First-principles data

We ran GFN1-xTB (tight binding) on Co2NiSi6 [P-3m1] (-1.2% biaxial strain in the (0001) plane) and found that its energy relative to the unstrained cell is 3.099 meV/atom and its mean in-plane stress, positive in tension is -3.008 GPa.
When zincblende CdTe [F-43m, No. 216] is calculated with PBE, the shear modulus (Hill average) is 13.16 GPa, the Young's modulus (Hill average) is 35.16 GPa, the energy relative to the wurtzite structure is -2.04 meV/atom, the Poisson's ratio (Hill average) is 0.336, the longitudinal speed of sound in a polycrystal is 3.128 km/s and the transverse speed of sound in a polycrystal is 1.554 km/s. When it is measured, the shear modulus is 14.2 GPa, the Young's modulus is 37 GPa (zincblende), the Poisson's ratio is 0.41 (zincblende), the longitudinal speed of sound is 3.08 km/s and the transverse speed of sound is 1.7 km/s (zincblende, 300 K).
We ran PBE on AlCu2Co2 [I4/mmm, No. 139] and found that its computed band gap is 0.00 eV.
We ran PBE on Mg2GeSiN4 [Pc, No. 7] (+0.75% [010] uniaxial strain) and found that its mean electron effective mass is 0.30 electron masses.
When CaF2-type NiSi2 is calculated with PBE, the density of states within about 0.2 eV of the Fermi level is 0.304 states/eV per atom, the mean Fermi velocity is 6.816 10⁵ m/s, the Drude plasma energy (mean over directions) is 5.653 eV and the resistivity times mean free path, ρλ (mean over directions) is 12.54 10⁻¹⁶ Ω m². As measured, it has a plasma energy of 4.6 eV.
When Mo2Ta2S5Se3 [Pm, No. 6] (+1% (001) biaxial strain, out-of-plane dimension fixed) is calculated with PBE+D3(BJ), the mean distance to the nearest neighbour is 2.461 Å, the shortest distance from Mo to its first shell of neighbours is 2.420 Å and the longest distance from Mo to its first shell of neighbours is 2.559 Å.
We ran WC on RuFe2Pd [P4/mmm] (remark: not the ground state) and found that its density of states within about 0.2 eV of the Fermi level is 1.567 states/eV per atom, its spin polarisation near the Fermi level is -26.59 % and its largest spin moment on one atom is 2.776 μB.
When AgI [Fm-3m] is calculated with GW (G0W0@PBE), the computed smallest direct gap is 3.562 eV. Experimentally, AgI (P63mc) has a band gap of 2.8 eV.
When CGeSi4 [Imm2] (+3% uniaxial strain along [100]) is calculated with SevenNet-l3i5 (machine-learned potential) (remark: doubtful: it relaxed to a cell whose proportions differ from the given one's by over 8%), the volume is 17.4 Å³ per atom.
We ran MS2 on Sn2GeSi [Pmm2] (remark: doubtful: it includes the strain energy of another functional's geometry) and found that its formation energy is 0.14 eV per atom.
When TiTaSi2 [Cmmm, No. 65] (+1.6% (010) biaxial strain, out-of-plane dimension fixed) is calculated with PET-OMAD-S (machine-learned potential), the lowest optical phonon at the zone centre (negative if imaginary) is -60.29 cm⁻¹.
When CsLaSn2S6 [P4/mmm] is calculated with PET-OMat-S (machine-learned potential), the formation energy is -0.85 eV per atom.
We ran PBEsol on AlSc3O6 [R3, No. 146] and found that its volume is 10.7 Å³ per atom.
When ScInSiGeO7 [C2] (C2 order with 0% unlike pairs) is calculated with r2SCAN0 (remark: doubtful: it includes the strain energy of another functional's geometry), the energy relative to the P1 order is 1.478 meV/atom.
When AgCl [F-43m] (+3% uniaxial strain along [110], other dimensions held) is calculated with PBE, the static dielectric constant is 8.2. Experimentally, unstrained AgCl (Fm-3m) has a static permittivity of 11.15 (295 K).
We ran r2SCAN on ordered Mg0.25Zn0.75Cl2 [Immm, No. 71] and found that its hole mass (harmonic mean over directions) is 1.456 m_e.